We ran LDA on cubic RuPt₃ in Pm-3m, #221 and found that its density of states within about 0.4 eV of the Fermi energy is 1.377 states/eV per atom and its alloy formation energy referenced to the Fm-3m phases of platinum and ruthenium is 37.46 meV/atom.

We ran rMS-RPBEl on monoclinic Y₂Ni₂CSi₂ in C2/m, #12 (under an applied pressure of 1.5 GPa) and found that its density of states within about 0.2 eV of the Fermi energy is 0.608 states/eV per atom.

We ran OFR2 on SrHfAu2 in P4/mmm (remark: doubtful) and found that its mean carrier speed at the Fermi energy is 4.001 10⁵ m/s.

When Li3N in Pm-3m (-1% uniaxial strain along [001]) is calculated with HSE06, the calculated lowest direct band-gap energy E_dir is 2.554 eV.

When rhombohedral Zn₂STe in R3m, #160 ((10-10) in-plane biaxial strain of +3%, no out-of-plane cell relaxation) is calculated with Stillinger-Weber (force field), the elastic strain energy is 25.61 meV/atom and the average in-plane stress (tensile positive) is 5.200 GPa.

We ran vdW-DF-cx on monoclinic Pt₂S₃Se in Pm, #6 and found that its formation energy per atom is -0.45 eV atom⁻¹.

When trigonal TiMoSi₃C₅ in P3m1, #156 is calculated with r2SCAN, the a-axis length is 3.134 Å, the lattice parameter c is 13.41 Å, the theoretical density is 4.194 g/cm3 and the mean NN distance is 1.920 Å.

We ran PBEsol+SOC on L11 PtCu in R-3m, #166 and found that its density of states within about 0.2 eV of the Fermi energy is 0.442 states/eV per atom.

When tetragonal TaAg₂In in P4mm, #99 is calculated with PET-OMAD-S (machine-learned potential) (remark: without LO-TO splitting), the ω_max(Γ) is 177 1/cm.

We ran r2SCAN on ScAlTa2O8 in Imm2 and found that its a-axis length is 6.588 Å, its b is 6.616 Å, its lattice parameter c is 6.101 Å, its theoretical density is 7.017 g/cm3 and its mean NN distance is 1.950 Å.

We ran PET-MAD-S 1.6 (machine-learned potential) on tetragonal MgCdTe₂ in P-4m2, #115 (+1.5% equibiaxial strain in (001)) and found that its elastic strain energy is 1.360 meV/atom and its average in-plane stress (tensile positive) is 0.440 GPa.

Experimentally, Li2O (Fm-3m) has a refractive index of 1.644 (cubic, at 589 nm, 298 K). We ran HSE06+BSE on α-lithium oxide and found that its binding energy Eb of the lowest-energy direct exciton is 0.968 eV, its lowest bright exciton energy is 6.145 eV and its n(589 nm) with excitonic effects is 1.825.

When trigonal TiSnS₂Se₂ in P-3m1, #164 is calculated with HSE06+D3(BJ), the calculated lowest direct band-gap energy E_dir is 0.651 eV, the hole effective mass mh* harmonically averaged over directions is 0.460 m₀, the G_VRH is 28.16 GPa, the isotropic Young's modulus in the Voigt–Reuss–Hill (VRH) scheme is 69.94 GPa, the elastic tensor component C11 is 143.0 GPa and the elastic tensor component C12 is 33.43 GPa.

When Ti2NbSn in Fm-3m is calculated with LDA, the average volume per atom is 16.8 Å³/atom.

We ran PET-MAD-S 1.6+D3(BJ) (machine-learned potential) on monoclinic FrRbAg₂TeSe in C2/m, #12 and found that its formation energy per atom is -0.74 eV atom⁻¹.

When In2Sb in C2/m is calculated with r2SCAN, the density of states within about 0.2 eV of the Fermi energy is 0.482 states/eV per atom.

When tetragonal Rb₂HfCl₄Br₂ in I4/m, #87 is calculated with r2SCAN+D3(BJ)-ATM (remark: without LO-TO splitting), the ω_max(Γ) is 317 1/cm.

When rhombohedral InAl₃As₂Sb₂ in R3m, #160 (under an applied pressure of 1.5 GPa) is calculated with DD-PBE0, the calculated Eg is 1.02 eV.

When BaSnO3 (Pm-3m) is measured, the volume is 13.87 Å³/atom (diffraction). When BaSnO3 in R-3 is calculated with HSE06, the average volume per atom is 16.1 Å³/atom.

When monoclinic V₄CrW in P2/m, #10 is calculated with LDA, the average volume per atom is 12.8 Å³/atom.

We ran r2SCAN+D3(BJ)-ATM+SOC on rhombohedral Sr₂Rh₃Sn in R-3m, #166 and found that its formation energy per atom is -0.52 eV atom⁻¹.

When triclinic PtS₂Cl₆ in P-1, #2 (under an applied pressure of 2 GPa) is calculated with r2SCAN+D3(BJ) (remark: without LO-TO splitting), the ω_max(Γ) is 494 1/cm.

When Bi2Sb2S2TeSe3 in Cm is calculated with HSE06+D3(BJ), the calculated Eg is 0.84 eV.

We ran HSE06 on rhombohedral Ti₂PtNiGe₂ in R3m, #160 and found that its calculated lowest direct band-gap energy E_dir is 1.702 eV.